ZrO2 (space group P42/nmc) by DD-r2SCANH with spin-orbit coupling → DD-r²SCANH direct–fundamental gap difference E_g,dir − E_g 0.08 eV
CdInSbTe (space group R3m) by HSE → calculated minimum direct band gap 0.82 eV
AsC5NaO (space group R3m) by r2SCAN, static, by perturbation theory → powder-averaged static SHG coefficient 12.42 pm/V, largest zero-frequency second-harmonic coefficient d for co-polarized fields 27.10 pm/V
AsGe3O8 (space group Immm) by r²SCAN → total magnetic moment per atom 0.0 μB/atom
Fe8NiRh3 (space group P4/mmm) by r²SCAN → density 8.93 g cm⁻³, energy above the convex hull of competing phases 37 meV per atom, cohesive energy of the solid 4.99 eV/atom, Fermi-level density of states 0.61 per eV per atom
GeOs2Si2 (space group Pbcn), temperature: 300 by r²SCAN → κ_ph ∥ c (300 K, BTE, r2SCAN) 6.30 W/(m·K)
BaCu3O12Sn4 (space group Im-3) by r2SCAN+U → G 97 GPa, tensile modulus 251 GPa
Be5Si3 (space group Cmcm), (150) surface plane by r²SCAN → surface energy per unit area 0.6 J m-2
N3ReV5 (space group Cm) by r²SCAN → K_0 301 GPa
copper(I) orthovanadate (Cu3VO4) (space group I-42m) by r2SCAN+U → calculated minimum direct band gap 0.54 eV; vs expt.: optical gap 1.17 eV (roughly, at an unstated temperature, by diffuse reflectance, on a powder)
monoclinic dirubidium molybdate by r²SCAN → K_0 29 GPa
tristrontium diphosphide (Sr3P2) (space group I-42d) by r2SCAN, of the electrons alone, at long wavelengths → optical refractive index 2.847, birefringence δ 0.095
C4UW4 (space group I4/m) by r²SCAN → ΔE_f -0.2 eV/atom
trifluorosulfonium tetrafluoroborate ((SF3)(BF4)) (space group I23), (211) surface plane by r2SCAN+rVV10 → surface energy per unit area 0.0 J m-2
AlBr6Sc (space group R3) by r2SCAN+rVV10 → mean atomic volume 28 Å³/atom
Ca6O12Pd3Sr (space group C2) by r²SCAN → total magnetic moment per atom 0.0 μB/atom